DFT results

1. Cs2RbF3 (space group I4/mmm, No. 139), +1.2% isotropic strain within the (110) plane: DFT (PBE) energy relative to the unstrained cell 0.993 meV/atom, mean in-plane stress, positive in tension 0.474 GPa
2. Ag2CuSb (space group P3m1), at 2.5 GPa: DFT (PBEsol) (remark: doubtful: the k-mesh, or the interpolation on it, may be too coarse) mean Fermi velocity 9.038 10⁵ m/s
3. pyrochlore Cd2Ta2O7: DFT (PBEsol) volume 12.8 Å³ per atom [lab value: volume 12.71 Å³/atom (diffraction)]
4. Ru5Pt3 (space group P-6m2), +1.6% biaxial strain in the (0001) plane: optB88-vdW density of states within about 0.2 eV of the Fermi level 1.170 states/eV per atom
5. rhombohedral Sb, +0.75% isotropic strain within the (0001) plane: DFT (PBEsol) (remark: without LO-TO splitting) top optical phonon 135 cm⁻¹ [lab value: unstrained Sb (A7 (Sb-I), R-3m): highest zone-centre phonon 149.8 cm⁻¹ (300 K, Raman spectroscopy)]
6. MgZnW2O8 (space group P2): B3LYP computed band gap 4.68 eV
7. Pb2TeS (space group P-4m2, No. 115): HSE06 hybrid DFT (remark: doubtful: the step to a band edge, which was taken from another method's bands, may not hold here) computed smallest direct gap 1.005 eV
8. NiTl2O4 (space group Pnma, No. 62): PBE+U energy of formation -0.86 eV per atom
9. In2Ga2AlN5 (space group I-4m2, No. 119): r2SCAN meta-GGA mean electron mass 0.14 electron masses
10. Hf3SnO8 (space group Pmm2, No. 25), ε = +2% along [100], all other strain components zero: DFT (PBE) energy relative to the unstrained cell 4.265 meV/atom, uniaxial stress, positive in tension 6.275 GPa
11. Ge2VSbTe5 (space group P3m1), -2.25% biaxial strain in the (0001) plane, other dimensions held: rev-vdW-DF2 density of states within about 0.2 eV of the Fermi level 0.445 states/eV per atom, spin polarisation near the Fermi level 91.03 %, largest spin moment on one atom 2.085 μB, energy relative to the unstrained cell 10.44 meV/atom, mean in-plane stress, positive in tension -2.749 GPa
12. MgPb (space group Pmma), -1.5% biaxial strain in the (001) plane: revPBE (remark: doubtful) density of states within about 0.2 eV of the Fermi level 0.397 states/eV per atom